{"compound": "O4Y2", "space_group": "C2/m", "method": "r2SCAN", "volume [Å³ per atom]": 13, "measured": "O4Y2 (P21/c): volume 17.16 Å³/atom (diffraction)"}
{"compound": "AlBa3FO4", "space_group": "I4/mcm", "method": "r2SCAN", "volume [Å³ per atom]": 17}
{"compound": "B4NbZr", "space_group": "P6/mmm", "method": "r2SCAN", "volume [Å³ per atom]": 10}
{"compound": "GaHg2LiS4", "space_group": "I-42m", "method": "HSE06+D3", "volume [Å³ per atom]": 22}
{"compound": "Dy2LiNbO6", "space_group": "R3", "method": "r2SCAN", "volume [Å³ per atom]": 13}
{"compound": "Al4LaNaSi4", "space_group": "P2/m", "method": "r2SCAN", "volume [Å³ per atom]": 22}
{"compound": "Sn4Sb", "space_group": "C2/m", "method": "r2SCAN", "volume [Å³ per atom]": 29}
{"compound": "B2CPt2Sr", "space_group": "I4/mmm", "method": "r2SCAN", "volume [Å³ per atom]": 13}
{"compound": "AlGe2Te", "space_group": "P-3m1", "method": "r2SCAN+rVV10", "volume [Å³ per atom]": 27}
{"compound": "kesterite Cu2GeS4Zn", "space_group": "I-4", "method": "HSE06", "volume [Å³ per atom]": 19}
{"compound": "CdSb2Sr2", "space_group": "Cmc21", "method": "r2SCAN+rVV10", "volume [Å³ per atom]": 33}
{"compound": "Li2MgTaNb3O8", "space_group": "R-3m", "method": "HSE06", "volume [Å³ per atom]": 11}